formula & space group & system & functional & remark & result & lab value \\
\hline
CdGeO3 & R-3c & -1% biaxial strain in the (0001) plane & MACE-MPA-0 (machine-learned potential) & - & E$_{strain}$ 2.878 meV/atom; average in-plane normal stress (+ tensile, − compressive) -4.368 GPa & - \\
As2TaOsO8 & I-4 & - & GGA-PBE & - & formation energy -1.24 eV per atom & - \\
monoclinic Ta$_3$Hf$_2$ZrSb$_2$ & Pm, No. 6 & - & SevenNet-0 (machine-learned potential) & - & G$_{VRH}$ 42.17 GPa; aggregate Young's modulus Y (VRH) 115.3 GPa & - \\
trigonal TiSiO$_4$ & P-3m1, No. 164 & - & GGA-PBEsol & - & average volume per atom 20.3 Å³/atom & - \\
hexagonal TiCuSb & P6$_3$/mmc, No. 194 & at the lattice parameters of TiCuBi & GGA-PBE & doubtful & DOS near E$_F$ (about ±0.2 eV) 1.321 states/eV per atom; maximum site-projected spin moment 0.001 μB; spin polarization near the Fermi level 16.32 % & - \\
tetragonal ZrRuN$_2$ & P4/mmm, No. 123 & - & GGA-PBEsol & - & average volume per atom 10.8 Å³/atom & - \\
orthorhombic Ba$_3$AlAs$_3$ & Cmce, No. 64 & (001)-plane biaxial strain: +3% & GGA-PBEsol & - & length of lattice vector a 20.31 angstrom; cell length b 7.020 angstrom; lattice parameter c 13.01 angstrom; theoretical density 4.754 g cm⁻³; nearest-neighbor distance averaged over all atoms 2.860 angstrom; minimum first-shell coordination distance d$_{min}$ of Al 2.522 angstrom & Ba3AlAs3 (Cmce): a = 19.854, b = 6.864, c = 13.285 Å (200 K, diffraction, on the paper's own axes); unstrained Ba3AlAs3 (orthorhombic, Cmce): density 4.87 g/cm³ (200 K, from X-ray cell) \\
Hf2WMoN4 & C2/m & - & GGA-PBE & - & DOS near E$_F$ (about ±0.2 eV) 0.252 states/eV per atom & - \\